Simulation summary

We ran LDA on cubic K3Sb (at 2 GPa) (remark: without LO-TO splitting) and found that its highest zone-center phonon frequency is 137 cm-1.
We ran PET-MAD-S 1.6+D3(BJ) (machine-learned potential) on BiSbSe2Te (space group R3m, #160) (remark: without LO-TO splitting) and found that its highest zone-center phonon frequency is 184 cm-1. Experimentally, it has a highest zone-centre phonon of 186.6 cm⁻¹ (5 K, polarised Raman scattering).